beta-BiFeO3 in Pnma by r²SCAN => calculated band gap Eg 1.57 eV
PtZn7Ge8As12P4 in P1, no. 1 by r²SCAN => calculated band gap Eg 0.00 eV
Y5TeSe4 in C2/m, no. 12 by r2SCAN+rVV10 => calculated band gap Eg 0.00 eV
Ag18Bi5GaSe18 in P3, no. 143, no spin by r2SCAN+rVV10 => calculated band gap Eg 0.93 eV
rhombohedral Al4C3 in R-3m by r2SCAN+rVV10 => calculated band gap Eg 1.66 eV; vs observed: band gap 2.3 eV (single crystal, optical absorption)
La2Ti2O7 in P2_1, no. 4 by HSE => calculated band gap Eg 4.48 eV; vs observed: band gap 3.8 eV (monoclinic perovskite)
KPrMo2O8 in I-4 by HSE (remark: 4f levels left out) => calculated band gap Eg 4.85 eV
In8Sb(AsF6)7F6 in R-3, no. 148 by HSE => calculated band gap Eg 4.35 eV
Ca3Ga2Ge4O14 in C2, no. 5 by an optimally tuned hybrid with spin-orbit coupling => calculated band gap Eg 6.17 eV
GdScS3 in Pnma, no. 62 by HSE => calculated band gap Eg 2.80 eV; vs observed: band gap 2.1 eV (optical band gap)
Ba2GeP2 in P21/c by r²SCAN => calculated band gap Eg 0.69 eV
Zr7O11N2 in P1 by evGW0 => calculated band gap Eg 4.98 eV
InGa3Sb4 in P-43m, no. 215 by HSE => calculated band gap Eg 0.53 eV; vs observed: Ga0.75In0.25Sb (alloy, F-43m): band gap 0.5 eV (polycrystal, 300 K, electrical and optical)
PbSBr in C2/m, no. 12 by HSE => calculated band gap Eg 2.02 eV
Sr2Pt5Cu5 in Pmmm, no. 47 by r²SCAN => calculated band gap Eg 0.00 eV
YCo3Ni2 in P6/mmm, no. 191 by r²SCAN => calculated band gap Eg 0.00 eV